Simulation summary

When NaRh6Sb4 (P-6m2, no. 187) is calculated with r2SCAN+rVV10, the bulk modulus is 160 GPa.

When Ca4LaTe5 (I4/m, no. 87) is calculated with r²SCAN, the bulk modulus is 43 GPa.

We ran r2SCAN+rVV10 on Hg5Se4Te (P3m1, no. 156) and found that its bulk modulus is 50 GPa.

When F6NaNiTl (P-31c, no. 163) is calculated with r2SCAN+U, the bulk modulus is 43 GPa.

We ran r2SCAN+rVV10 on AlEr5 (C2/m, no. 12) and found that its bulk modulus is 48 GPa.

When Cu9SrZn2 (I4_1/amd, no. 141) is calculated with r²SCAN, the bulk modulus is 108 GPa.

When normal spinel Ga2MnO4 is calculated with r2SCAN+U, the bulk modulus is 185 GPa.

When C2Ge2TaTi3 (P3m1, no. 156) is calculated with r²SCAN, the bulk modulus is 181 GPa.

When Fe3NiP4 (Pm) is calculated with r²SCAN, the bulk modulus is 163 GPa.

When zircon-type ErO4P is calculated with r²SCAN, the bulk modulus is 162 GPa. In the lab, it shows a bulk modulus of 168 GPa.

We ran r2SCAN+rVV10 on Pd5SnSe2 (I4/mmm) and found that its bulk modulus is 62 GPa.

When BaMg2Sb2 (P-3m1) is calculated with r2SCAN+U, the bulk modulus is 40 GPa.

When CaMn2As2 (P-3m1) is calculated with r²SCAN, the bulk modulus is 59 GPa.

When alpha-Ga4GeO8 (C2/m) is calculated with r²SCAN, the bulk modulus is 176 GPa.

When CaPd6Sn4 (P-6m2) is calculated with r2SCAN+rVV10, the bulk modulus is 124 GPa.

When Fe6Ga6Sc (Immm, no. 71) is calculated with r²SCAN, the bulk modulus is 131 GPa.

We ran r2SCAN+D4 on Bi3S2Te (P-3m1, no. 164) and found that its bulk modulus is 32 GPa.

When Ag4Li4MgPd6Si16 (F-43m, no. 216) is calculated with r²SCAN, the bulk modulus is 70 GPa.

We ran r²SCAN on AgCdGaTe3 (Cm) and found that its bulk modulus is 43 GPa.

We ran r²SCAN on B2Ru3Th (P6/mmm, no. 191) and found that its bulk modulus is 243 GPa.

We ran r2SCAN+rVV10 on KLiS (P4/nmm) and found that its bulk modulus is 32 GPa.

When Ba2CaCoCr2F14 (C2/c, no. 15) is calculated with r2SCAN+U, the bulk modulus is 69 GPa.

We ran r²SCAN on Hf2IrMn (Fm-3m, no. 225) and found that its bulk modulus is 203 GPa.

When Al3Ca2Li (R-3m, no. 166) is calculated with r²SCAN, the bulk modulus is 47 GPa.